First-principles data

With HSE06+SOC, we obtain for valence-band holes in CuAl$_{3}$Se$_{5}$ (P1) a Seebeck coefficient at 300 K (doping 1e+18 per cm³) of 539 μV/K, a Seebeck coefficient at 300 K (doping 1e+19 per cm³) of 344 μV/K, a Seebeck coefficient at 300 K (doping 1e+20 per cm³) of 177 μV/K and a Seebeck coefficient at 300 K (doping 1e+21 per cm³) of 89 μV/K.

Calculations on CsIn$_{3}$O$_{5}$ (Pnma) with r2SCAN (remark: without LO-TO splitting) yield a highest zone-center phonon frequency of 639 cm⁻¹.

With r²SCAN+U, we obtain for ZnMn(CO$_{3}$)$_{2}$ (R$\bar{3}$) a vibrational free energy (50 K) of 103 meV/atom, a vibrational free energy (100 K) of 102 meV/atom, a vibrational free energy (200 K) of 94 meV/atom, a vibrational free energy (298 K) of 81 meV/atom, a vibrational free energy (600 K) of 8 meV/atom and a vibrational free energy (1000 K) of -137 meV/atom.

Calculations on GeTa$_{2}$O$_{6}$ (Cc) with r2SCAN (remark: signs depend on the cell's orientation) yield a piezoelectric stress coefficient (e11) of 0.81 C/m², a piezoelectric stress coefficient (e12) of 0.46 C/m², a piezoelectric stress coefficient (e13) of 0.64 C/m², a piezoelectric stress coefficient (e15) of 0.34 C/m², a piezoelectric stress coefficient (e24) of 1.04 C/m² and a piezoelectric stress coefficient (e26) of 0.16 C/m².

With r²SCAN+rVV10, we obtain for BaGa$_{2}$GeSe$_{6}$ (P1) a mean on site force constant (Ba) of 26 N/m, a mean on site force constant (Ga) of 165 N/m, a mean on site force constant (Ge) of 226 N/m and a mean on site force constant (Se) of 123 N/m.

With r2SCAN, we obtain for RbLaW2O8 (C2/m) a volume of 14.7 Å³ per atom. As measured, RbLaW2O8 (C2/m) has a volume of 14.68 Å³/atom (diffraction).

Calculations on CsSr(N3)3 (C2/c) with r2SCAN yield a rms displacement at 298 K (Cs, a) of 0.171 Å, a rms displacement at 298 K (Cs, b) of 0.161 Å, a rms displacement at 298 K (Cs, c) of 0.127 Å, a rms displacement at 298 K (Sr, a) of 0.112 Å, a rms displacement at 298 K (Sr, b) of 0.100 Å and a rms displacement at 298 K (Sr, c) of 0.107 Å.

Calculations on ZnIn$_{2}$TeS$_{3}$ (P1) with r²SCAN+rVV10 and r²SCAN (remark: signs depend on the cell's orientation) yield a piezoelectric strain coefficient (d11) of -2.8 pC/N, a piezoelectric strain coefficient (d12) of 1.2 pC/N, a piezoelectric strain coefficient (d13) of 0.9 pC/N, a piezoelectric strain coefficient (d14) of 6.3 pC/N, a piezoelectric strain coefficient (d15) of -0.9 pC/N and a piezoelectric strain coefficient (d16) of -0.5 pC/N.

Calculations on YInSeS (P-6m2) with r²SCAN and r²SCAN+rVV10 (remark: signs depend on the cell's orientation) yield a Pockels coefficient (r22) of -1.04 pm/V.

With r2SCAN, we obtain for Cs4KLiGa2F12 (R-3m) a volume of 17.6 Å³ per atom.

With r2SCAN, we obtain for monoclinic AlNbO$_{4}$ a rms displacement along one axis at 0 K (Al) of 0.043 Å, a rms displacement along one axis at 0 K (Nb) of 0.030 Å and a rms displacement along one axis at 0 K (O) of 0.054 Å.

Calculations on Ca$_{2}$BiSbO$_{6}$ (R3) with r2SCAN yield an elastic constant (C15) of -12.1 GPa.

Calculations on Na$_{2}$Co(HPO$_{3}$)$_{2}$ (P2$_{1}$2$_{1}$2$_{1}$) with r²SCAN+U yield a mean on site force constant (Na) of 48 N/m, a mean on site force constant (Co) of 170 N/m, a mean on site force constant (H) of 156 N/m, a mean on site force constant (P) of 983 N/m and a mean on site force constant (O) of 331 N/m.

Calculations on Li$_{3}$Zn$_{2}$SbO$_{6}$ (C2/m) with r2SCAN yield a rms displacement along one axis at 298 K (Li) of 0.150 Å, a rms displacement along one axis at 298 K (Zn) of 0.082 Å, a rms displacement along one axis at 298 K (Sb) of 0.062 Å and a rms displacement along one axis at 298 K (O) of 0.080 Å.

With r2SCAN, we obtain for Rb2Al2Sb2O7 (P-3m1) (at 300 K) a median free path (heat carriers) of 19 nm, a median speed (heat carriers) of 2.4 km/s and a median lifetime (heat carriers) of 8.6 ps.

Calculations on MgHgSe$_{2}$ (Pna2$_{1}$) with r²SCAN+rVV10 and r²SCAN yield a strongest infrared line of 291 cm-1, a strongest infrared line's intensity of 150 km/mol, a total infrared intensity of 937 km/mol and a highest polar longitudinal frequency of 316 cm-1.

With r²SCAN+rVV10, we obtain for BiMnSe$_{3}$ (P2$_{1}$/m) (T = 300 K) a cubic forces at classical thermal displacements percent of harmonic of 23, a four phonon percent of heat carrying phonons scattering of 14 and a tunnelling percent of conductivity of 29.

Calculations on ordered In$_{0.75}$Al$_{0.25}$Sb (P$\bar{4}$3m) with r2SCAN yield a band edge's slope at 300 K (valence edge at a fixed lattice) of 0.14 meV/K, a band edge's zero point shift (valence edge at a fixed lattice) of 14 meV and a band edge's shift at 300 K (valence edge at a fixed lattice) of 47 meV.

With r²SCAN+SOC, we obtain for SiAs$_{4}$Se$_{8}$ (F$\bar{4}$3m) (remark: The undoped crystal's own electrons and holes change the coefficient by 10 μV/K or more up to 10¹⁸ per cm³ at 600 K and up to 10¹⁹ at 900 K, and the second set's often at heavier doping and lower temperature too. Those values, of which some even have their sign reversed, hang on the gap, and on giving electrons and holes the same relaxation time. r2SCAN usually makes a gap too narrow. HSE06 gives these bands a gap of 0.98 eV) a undoped Seebeck coefficient with scattering by density of states (600 K) of -545 μV/K and a undoped Seebeck coefficient with scattering by density of states (900 K) of -375 μV/K.

Calculations on ordered In$_{0.875}$Al$_{0.125}$P (F$\bar{4}$3m) (T = 300 K) with r²SCAN+rVV10 yield a median free path (heat carriers) of 470 nm, a median speed (heat carriers) of 2.3 km/s and a median lifetime (heat carriers) of 170 ps.

Calculations on PbZrO$_{3}$ (Cm) with r2SCAN yield a spontaneous polarisation of 67.1 μC/cm², a switching barrier upper bound of 22.9 meV/atom, a polar well depth upper bound of 22.9 meV/atom, an ideal switching field upper bound of 5.7 MV/cm and a non-polar reference's energy above the crystal of 22.9 meV/atom.

With r2SCAN, we obtain for NaPO3NH3 (P63) (remark: signs depend on the cell's orientation) a Pockels coefficient (r51) of 1.83 pm/V, a Pockels coefficient (r13) of 1.38 pm/V, a Pockels coefficient (r33) of 1.01 pm/V and a Pockels coefficient (r41) of -0.01 pm/V.

Calculations on Mg3WO6 (R-3) (at 300 K) with r2SCAN yield a frequency below which heat is carried (50%) of 61 cm-1 and a frequency below which heat is carried (90%) of 251 cm-1.

Calculations on FePt2O6 (P-31m) with r2SCAN yield a mean phonon frequency of 376 cm-1, a Debye temperature of the mean phonon frequency of 721 K, a widest phonon gap of 92 cm-1, a zero point energy of 69.9 meV/atom and an isochoric specific heat at 298 K of 0.309 J/(g K).